Formula  Symmetry  System  Functional  Remark  Result  experiment
α-quartz GeO$_{2}$  -  +2.4% equibiaxial strain in (0001)  DFT-LDA  -  theoretical VBM–CBM gap 3.25 eV  unstrained GeO2 (hexagonal, quartz type, P3121): band gap = 6.6 eV
cassiterite (SnO$_{2}$)  -  +2% equibiaxial strain in (001)  DFT (PBE)  without LO-TO splitting  maximum zone-center phonon frequency (no LO-TO splitting) 674 cm-1  unstrained SnO2 (P42/mnm): highest zone-centre phonon = 781 cm⁻¹ (Raman)
MnS2  Pa-3  -  DFT-LDA  -  density ρ 5.039 g/cm3; mean NN distance 2.243 Å; length of lattice vector a 5.394 Å; average S-site bond length (4 nearest neighbors) 2.247 Å  MnS2 (cubic, Pa-3): density = 3.463 g/cm³
Sn$_{2}$NaAs$_{2}$  No. 166  -1.5% equibiaxial strain in (0001)  DFT (PBEsol)  -  D(E) averaged from about 0.2 eV below to about 0.2 eV above E$_{F}$ 0.311 states/eV per atom; strain energy per atom 4.198 meV per atom; ⟨σ$_{∥}$⟩ (tension positive) -1.747 GPa  -
NbKO$_{3}$  No. 38  initial space group Amm2  DFT (PBEsol)  -  density ρ 4.669 g/cm3; mean NN distance 2.075 Å; length of lattice vector a 3.960 Å; b lattice parameter 5.677 Å; c 5.695 Å; minimum nearest-neighbour distance for Nb 1.884 Å  density = 4.59 g/cm³ (298 K), a = 4.007 Å (perovskite, on the paper's own axes)
LaH$_{2}$F  No. 191  uniaxial strain ε = -2% along [11$\bar{2}$0]  WC  -  strain energy per atom 2.113 meV per atom; axial stress under uniaxial loading (tensile positive) -2.050 GPa  -
SnPdAg$_{2}$  No. 156  -  PET-OMat-S (machine-learned potential)  -  bulk modulus K 77 GPa  -
cubic Fe$_{3}$O$_{4}$  -  uniaxial strain ε = -2.4% along [111]  DFT (PBE)  not the ground state; doubtful: the cells may be in different spin or electronic states, so their differences needn't come from the stated change  D(E) averaged from about 0.4 eV below to about 0.4 eV above E$_{F}$ 0.915 states/eV per atom; spin polarization around the Fermi energy -45.42 %; highest spin moment of any atom 3.834 μ_B; strain energy per atom -21.06 meV per atom; axial stress under uniaxial loading (tensile positive) -2.439 GPa  unstrained Fe3O4 (Fd-3m): ordered moment = 3.82 μB (for Fe, A site, polarized neutron diffraction)